{"compound": "Ti₃IrNi₃Si₅", "space_group": "R3m, rhombohedral", "system": "(0001) biaxial strain, ε∥ = +2%, ε⊥ = 0", "method": "PBEsol", "density of states within about 0.4 eV of the Fermi level [states/eV per atom]": 0.523, "energy relative to the unstrained cell [meV/atom]": 12.22, "mean in-plane stress, positive in tension [GPa]": 6.684}
{"compound": "Sc₃Au₅", "space_group": "P4/mmm, tetragonal", "method": "r²SCAN", "density of states within about 0.2 eV of the Fermi level [states/eV per atom]": 0.479}
{"compound": "NaLiWO₄", "space_group": "I4̄, tetragonal", "system": "constrained to the NaLiCrO₄ lattice", "method": "GW (G0W0@HSE06)", "calculated band gap [eV]": 8.1}
{"compound": "MgCdHg₂Se₄", "space_group": "P1̄, triclinic", "method": "HSE06", "calculated band gap [eV]": 2.1}
{"compound": "KCaPO4", "space_group": "P21/c", "method": "SG4", "calculated smallest direct gap [eV]": 4.495}
{"compound": "Co3Ni4Pd", "space_group": "P2/m", "method": "r²SCAN", "calculated band gap [eV]": 0.0}
{"compound": "ordered HfBr₂.₅Cl₀.₅", "space_group": "Amm2, orthorhombic", "method": "HSE06+D3(BJ)", "calculated band gap [eV]": 0.7}
{"compound": "Cu₄Sb₄Se₃STe₄", "space_group": "Pm, monoclinic", "system": "(001) biaxial strain, ε∥ = -3%, ε⊥ = 0", "method": "r2SCAN+D3(BJ)", "electron effective mass [electron masses]": 0.18}
{"compound": "NaCaLuF6", "space_group": "P3", "method": "r²SCAN", "volume [Å³ per atom]": 12}
{"compound": "Mg₂PN₃", "space_group": "Cmc2₁, orthorhombic", "system": "(100) biaxial strain, ε∥ = +2.4%, ε⊥ = 0", "method": "r²SCAN", "electron effective mass [electron masses]": 0.37}
{"compound": "Mo₃Hg", "space_group": "Pm3̄n, cubic", "method": "LDA", "density of states within about 0.2 eV of the Fermi level [states/eV per atom]": 0.522}
{"compound": "post-perovskite magnesium metagermanate", "space_group": "Cmcm, orthorhombic", "experiment": "MgGeO3 (phase not stated): refractive index = 1.741 (at 589 nm, least principal value)", "method": "MN15-L", "onset of strong absorption (10 per μm) [eV]": 5.641, "reflectance at 589 nm [%]": 9.177, "refractive index at 589 nm": 1.869, "extinction coefficient at 589 nm": 0.000, "refractive index at 193 nm": 2.072, "extinction coefficient at 193 nm": 0.203}
{"compound": "CaCuO₂", "space_group": "P4/mmm, tetragonal", "system": "+3.6% shear, axes [001] and [100]", "method": "PBEsol", "density of states within about 0.2 eV of the Fermi level [states/eV per atom]": 0.178, "mean Fermi velocity [10⁵ m/s]": 6.615, "energy relative to the unstrained cell [meV/atom]": 1.856, "shear stress [GPa]": 1.436}
{"compound": "ZrNbAg₁₂Sb₂", "space_group": "I4/mmm, tetragonal", "method": "HSE06", "volume [Å³ per atom]": 19}
{"compound": "CsCl-type rhodium aluminide", "system": "(110) biaxial strain, ε∥ = +2%, ε⊥ = 0", "method": "PET-MAD-S 1.6 (machine-learned potential)", "energy relative to the unstrained cell [meV/atom]": 13.16, "mean in-plane stress, positive in tension [GPa]": 7.606}
{"compound": "SnBr2", "space_group": "P-3m1", "system": "on the lattice of GeBr2", "experiment": "unstrained SnBr2 (Pnma): band gap = 3.4 eV (powder, 300 K, diffuse reflectance)", "method": "HSE06", "calculated band gap [eV]": 2.5}